Simulation summary

| crystal | space group | system | measured | functional | remark | result |
|---|---|---|---|---|---|---|
| C26H26I2N2S3 | P-1 | - | - | r²SCAN+D3(BJ) | doubtful: it includes the strain energy of another functional's geometry | formation energy -0.05 eV/atom |
| CrCu2Pd | Fm-3m | - | - | DFT-PBEsol | not the ground state | magnetic moment 0.99 μB/atom |
| Cr2MoTe6 | C2/m | on the lattice of V2MoTe6 | - | r²SCAN+rVV10 | doubtful | average nearest-neighbor distance 2.669 Å; ⟨d⟩ from the Cr site to its 8 NNs 2.863 Å |
| AlCd4Hf5 | P4/mmm | (001)-plane biaxial strain: +0.5% | - | DFT-PBEsol | - | calculated electronic band gap 0.00 eV |
| Ta5WMn4 | P4/mmm | at 12 GPa | - | HISS | - | D(E) averaged from about 0.2 eV below to about 0.2 eV above EF 0.298 states/eV per atom |
| beta-Li3O4Ta | - | - | smallest direct gap = 4.85 eV (diffuse reflectance) | BEEF-vdW | - | calculated direct gap Eg,dir 4.823 eV |
| FeNi3 | I4/mmm | - | - | DFT-PBEsol | - | density 9.099 g/cc; average nearest-neighbor distance 2.463 Å; unit-cell edge length a 3.483 Å; lattice parameter c 6.976 Å; ⟨d⟩ from the Ni site to its 12 NNs 2.464 Å |
| Si4Ti3V2 | P21/c | (001)-plane biaxial strain: -0.75% | - | DFT (r2SCAN) | - | unit-cell edge length a 6.520 Å; lattice constant b 6.545 Å; lattice parameter c 6.339 Å; density 4.649 g/cc; average nearest-neighbor distance 2.443 Å; shortest V–neighbor distance in the first coordination shell 2.542 Å |
| MnNi4Pd2Pt | P4/mmm | - | - | DFT (r2SCAN) | - | D(E) averaged from about 0.2 eV below to about 0.2 eV above EF 0.990 states/eV per atom; spin polarization near the Fermi level -67.62 %; G_VRH 77.43 GPa; Young's modulus (Voigt–Reuss–Hill average) 204.4 GPa; c11 267.8 GPa; c12 148.2 GPa |
| CdCoF5 | Immm | shear strain of +2.4% between the [010] and [001] directions | - | DFT-PBEsol | - | D(E) averaged from about 0.2 eV below to about 0.2 eV above EF 0.684 states/eV per atom; largest atomic spin magnetic moment 2.978 μB; E_strained − E_unstrained 0.033 meV per atom; stress in shear 0.120 GPa |
| C2H8N6NiS2 | P21/c | at 4 GPa | - | hybrid DFT (HSE06) | - | calculated direct gap Eg,dir 3.251 eV |
| Co2NiSn | P4/mmm | - | - | DFT (r2SCAN) | - | formation energy 0.09 eV/atom |
| AgLiO4W | C2 | ordered C2 structure | - | PET-OMAD-S (machine-learned potential) | - | cell volume per atom 13.9 Å³ per atom |
| GaN2Ti3 | P63/mmc | - | - | DFT (r2SCAN) | - | cell volume per atom 11.8 Å³ per atom |
| Au3Cu | Pm-3m | - | Au3Cu (phase not stated): formation enthalpy = -16.1 kJ/mol (298 K) | hybrid DFT (HSE06) | - | formation energy -0.05 eV/atom |
| Ag4Sc5Zn | P4/mmm | -1.5% uniaxial deformation along [110] | - | DFT (r2SCAN) | - | D(E) averaged from about 0.2 eV below to about 0.2 eV above EF 0.734 states/eV per atom; uniaxial stress (tension positive) -1.326 GPa |
| Bi2O6U | P-3m1 | (0001)-plane biaxial strain: +1.5% | - | hybrid DFT (HSE06) | - | calculated direct gap Eg,dir 3.160 eV |
| Hf2N4TiZr | C2/m | +2% uniaxial deformation along [100] | - | DFT (r2SCAN) | - | D(E) averaged from about 0.2 eV below to about 0.2 eV above EF 0.353 states/eV per atom; E_strained − E_unstrained 4.934 meV per atom; uniaxial stress (tension positive) 7.186 GPa |
| zinc-blende FeN | F-43m | - | - | hybrid DFT (HSE06) | - | D(E) averaged from about 0.2 eV below to about 0.2 eV above EF 0.291 states/eV per atom; average electron speed at the Fermi level 6.744 10⁵ m/s |
| In2O6SnSr | R-3 | +1% biaxial strain parallel to (0001), zero out-of-plane strain | - | DFT-PBEsol | doubtful | direction-averaged hole mass mh (harmonic mean) 2.448 m_e |
| BaNa2S3SeSi | P1 | - | - | SG4 | - | formation energy -1.25 eV/atom |
| As3Be2PSi2 | C2 | - | - | SevenNet-l3i5 (machine-learned potential) | without LO-TO splitting | highest optical phonon frequency at Γ 556 cm⁻¹ |
| InTe | - | atomically thin sheet, lattice parameters set to InSe values | - | DFT (r2SCAN) | - | min. optical phonon freq. at Γ (imag. as negative) 33.00 cm⁻¹ |
| Zr5Sb4 | P63/mcm | -3% biaxial strain in the (11-20) plane | - | PET-OMAD-S (machine-learned potential) | - | cell volume per atom 20.7 Å³ per atom |